formula	theory	result	observed
A15 Zr3Au	vdW-DF-cx	heat of formation -0.4 eV/atom	-
hcp Lu	AM05	volume 28 Å³/atom	volume 29.50 Å³/atom (diffraction)